DFT results

[TASK] RhIn3 (P42/mnm): N(E) within ~0.4 eV of EF = 0.289 states/eV per atom
[HSE] NiPtTe10 (C2/m), +2% biaxial strain in the (001) plane, other dimensions held: N(E) within ~0.4 eV of EF = 0.309 states/eV per atom
[GGA-PBEsol] Nb4Co3Ni3Cu2 (Pm), on the lattice of Nb4Co3Ni3Al2: N(E) within ~0.4 eV of EF = 1.254 states/eV per atom
[r²SCAN] Ba5V5O14 (P-3m1), at 8 GPa: N(E) within ~0.4 eV of EF = 0.263 states/eV per atom, spin polarization near EF = 94.73 %, maximum spin magnetic moment on a single atom = 1.943 μB
[BEEF-vdW] NbFe2Co8 (C2/m), +5.4% shear strain between [010] and [100]: N(E) within ~0.4 eV of EF = 1.092 states/eV per atom, spin polarization near EF = -42.94 %, maximum spin magnetic moment on a single atom = 2.462 μB
[vdW-DF2] HfWSi2C4 (P3m1), P3m1 order with 40% unlike pairs: N(E) within ~0.4 eV of EF = 0.340 states/eV per atom
[vdW-DF2] NiPt (P2/m): N(E) within ~0.4 eV of EF = 1.504 states/eV per atom, spin polarization near EF = -31.49 %, maximum spin magnetic moment on a single atom = 0.649 μB; vs experimental value: Ni0.5Pt0.5 (alloy, Fm-3m): ordered moment = 0.28 μB (for Ni, magnetic diffuse neutron scattering)
[GGA-PBEsol] ZnMoF6 (I4/mmm): N(E) within ~0.4 eV of EF = 0.514 states/eV per atom, spin polarization near EF = 100 %, maximum spin magnetic moment on a single atom = 1.684 μB
[BEEF-vdW] C8H6N2O2Te4 (P-1), at 1.5 GPa: N(E) within ~0.4 eV of EF = 0.090 states/eV per atom
[r²SCAN] BaSb4O6 (P4/mmm): N(E) within ~0.4 eV of EF = 0.125 states/eV per atom
[r2SCAN-L] Nb3MoSe2Te6 (P3m1), -0.5% uniaxial strain along [1-100]: N(E) within ~0.4 eV of EF = 0.676 states/eV per atom
[r2SCAN+SOC] Sc7P3 (P63mc): N(E) within ~0.4 eV of EF = 0.855 states/eV per atom
[r²SCAN] Hf4CN2 (P1): N(E) within ~0.4 eV of EF = 0.273 states/eV per atom, ΔE vs. C2/m order = -36.04 meV atom⁻¹
[mBEEF] BaNb5O8 (P4/m), +1.5% biaxial strain in the (001) plane: N(E) within ~0.4 eV of EF = 0.170 states/eV per atom
[HSEsol] La2Pt8NiPd (P6/mmm), +2% biaxial strain in the (10-10) plane: N(E) within ~0.4 eV of EF = 0.548 states/eV per atom
[HISS] NbW5Mo2 (I4/mmm): N(E) within ~0.4 eV of EF = 0.292 states/eV per atom
[GGA-PBEsol] Ir2Ni (Pnma): N(E) within ~0.4 eV of EF = 1.357 states/eV per atom
[v2-sregTM] Zr4GaB (P4/mcc): N(E) within ~0.4 eV of EF = 1.068 states/eV per atom
[GGA-PBEsol] Ba2SrY3Ag3Sn3 (Imm2), -1% biaxial strain in the (100) plane: N(E) within ~0.4 eV of EF = 0.594 states/eV per atom, energy relative to the unstrained structure = 1.363 meV atom⁻¹, average in-plane stress (tensile positive) = -0.759 GPa
[rev-vdW-DF2] ReSSe (Pm), on the lattice of WSSe: N(E) within ~0.4 eV of EF = 0.442 states/eV per atom
[r²SCAN] AgFe2SbTe4 (C2): N(E) within ~0.4 eV of EF = 0.509 states/eV per atom, spin polarization near EF = -45.68 %, maximum spin magnetic moment on a single atom = 3.369 μB, ΔE vs. I-42m order = -14.48 meV atom⁻¹
[r²SCAN] Ta2Zr2S6TeSe (Cm), on the lattice of Ta2Pt2S6TeSe: N(E) within ~0.4 eV of EF = 0.369 states/eV per atom
[r²SCAN] WN (P63mc), +1.6% biaxial strain in the (0001) plane: N(E) within ~0.4 eV of EF = 0.344 states/eV per atom, average in-plane stress (tensile positive) = 9.642 GPa
[vdW-DF3-opt2] Au8Ba2Bi3As (Pm): N(E) within ~0.4 eV of EF = 0.314 states/eV per atom
[r2SCAN+D3(BJ)] TiReS4 (P-3m1): N(E) within ~0.4 eV of EF = 0.547 states/eV per atom, spin polarization near EF = 14.41 %, maximum spin magnetic moment on a single atom = 0.501 μB
[DFT-LDA] Ta3WTi2C6 (P-3m1), +1% uniaxial strain along [11-20]: N(E) within ~0.4 eV of EF = 0.337 states/eV per atom
[HSE12s] FePt2 (I41/amd), spins alternating (110) planes: N(E) within ~0.4 eV of EF = 0.393 states/eV per atom, maximum spin magnetic moment on a single atom = 3.744 μB, ΔE relative to the FM-initialized calculation = 99.39 meV per Fe atom
[rev-vdW-DF2] 4Hb-TaSe2 (P63/mmc), -2.4% uniaxial strain along [11-20], other dimensions held: N(E) within ~0.4 eV of EF = 0.538 states/eV per atom, energy relative to the unstrained structure = 5.744 meV atom⁻¹, uniaxial stress (tension positive) = -3.746 GPa
[AM05] Nb3Mn8Zn (P3m1) (remark: doubtful: the average over energy may be far from the value at the Fermi level itself, and can even change the other way): N(E) within ~0.4 eV of EF = 1.162 states/eV per atom
[v2-sregTM] Ta3IrNi3Si5 (R3m): N(E) within ~0.4 eV of EF = 0.427 states/eV per atom
[r²SCAN] Ba3Au2Zn2P4 (P-3m1): N(E) within ~0.4 eV of EF = 0.146 states/eV per atom
[r²SCAN] PuOs2 (P63/mmc), +1.5% shear strain between [1-100] and [11-20]: N(E) within ~0.4 eV of EF = 1.273 states/eV per atom, spin polarization near EF = 37.50 %, maximum spin magnetic moment on a single atom = 4.567 μB